First-principles data

formula & space group & case & method & result & measured \\
\hline
monoclinic Bi$_2$Sb$_4$Se$_2$Te$_7$ & Cm & ε$_{biax}$ = -1.5% in the (100) plane & PBE+D3(BJ) & cell parameter a 22.39 angstrom; b 4.192 angstrom; lattice constant c 10.04 angstrom; mass density 7.128 g/cm^3; ⟨d$_{NN}$⟩ 2.967 angstrom; shortest Sb–X distance (X in the first shell) 2.813 angstrom & - \\
trigonal GaInSSe & P-3m1 & - & PBE+D3(BJ) & cell parameter a 3.799 angstrom; lattice constant c 16.15 angstrom; mass density 4.864 g/cm^3; ⟨d$_{NN}$⟩ 2.510 angstrom; shortest In–X distance (X in the first shell) 2.611 angstrom; maximum distance from In to its first-shell neighbors 2.623 angstrom & - \\
rhombohedral B$_2$O$_3$ & R-3c & ε$_{biax}$ = +1% in the (0001) plane & r2SCAN+rVV10 & cell parameter a 4.403 angstrom; lattice constant c 17.53 angstrom; mass density 2.357 g/cm^3; ⟨d$_{NN}$⟩ 1.371 angstrom; shortest B–X distance (X in the first shell) 1.371 angstrom; maximum distance from B to its first-shell neighbors 1.371 angstrom & unstrained B2O3 (amorphous): density 1.843 g/cm³ \\
zinc-blende SiGe & F-43m & - & DFT-PBEsol & cell parameter a 5.557 angstrom; mass density 3.899 g/cm^3; ⟨d$_{NN}$⟩ 2.406 angstrom; shortest Si–X distance (X in the first shell) 2.406 angstrom; maximum distance from Si to its first-shell neighbors 2.406 angstrom & - \\
TaMoS4 & P-6m2 & -1.5% biaxial strain in the (0001) plane & PBE+D3(BJ) & cell parameter a 3.179 angstrom; lattice constant c 12.04 angstrom; mass density 6.384 g/cm^3; ⟨d$_{NN}$⟩ 2.422 angstrom; shortest Ta–X distance (X in the first shell) 2.441 angstrom; maximum distance from Ta to its first-shell neighbors 2.441 angstrom & - \\
hexagonal Zn$_4$CrLa & P-62m & - & DFT-PBE & cell parameter a 9.590 angstrom; lattice constant c 4.308 angstrom & - \\
hexagonal InAu$_2$ & P6$_3$/mmc & - & DFT-PBEsol & cell parameter a 4.748 angstrom; lattice constant c 5.685 angstrom; mass density 15.22 g/cm^3; ⟨d$_{NN}$⟩ 2.775 angstrom & - \\
α-MoO$_3$ & - & - & rev-vdW-DF2 & cell parameter a 14.14 angstrom; b 3.703 angstrom; lattice constant c 3.903 angstrom; mass density 4.680 g/cm^3; ⟨d$_{NN}$⟩ 1.770 angstrom; shortest Mo–X distance (X in the first shell) 1.684 angstrom & a = 13.855, b = 3.699, c = 3.962 Å (diffraction, on the paper's own axes), density 4.7 g/cm³ (rhombic) \\
monoclinic Ni$_4$PdCoFe$_2$ & C2/m & -1.5% [010] uniaxial strain & DFT-PBE & cell parameter a 7.196 angstrom; b 7.085 angstrom; lattice constant c 5.139 angstrom; mass density 9.068 g/cm^3; ⟨d$_{NN}$⟩ 2.525 angstrom; shortest Pd–X distance (X in the first shell) 2.525 angstrom & - \\
rhombohedral Sb$_2$Te$_3$ & R-3m & ε$_{biax}$ = -3% in the (0001) plane & PBE+D3(BJ) & cell parameter a 4.146 angstrom; lattice constant c 30.78 angstrom; mass density 6.810 g/cm^3; ⟨d$_{NN}$⟩ 3.009 angstrom; shortest Sb–X distance (X in the first shell) 2.980 angstrom; maximum distance from Sb to its first-shell neighbors 3.128 angstrom & unstrained Sb2Te3 (R-3m): density 6.5 g/cm³ (300 K); unstrained Sb2Te3 (tetradymite type, R-3m): a = 4.25, c = 30.4 Å (hexagonal axes) \\
In3GaP3As & Pmm2 & -1.2% biaxial strain in the (001) plane & DFT-PBEsol & cell parameter a 4.055 angstrom; b 8.141 angstrom; lattice constant c 5.884 angstrom; mass density 4.976 g/cm^3; ⟨d$_{NN}$⟩ 2.463 angstrom; shortest In–X distance (X in the first shell) 2.531 angstrom & - \\
cubic MgEr$_{4}$Co intermetallic & No. 216 & - & DFT-PBE & cell parameter a 13.41 angstrom & - \\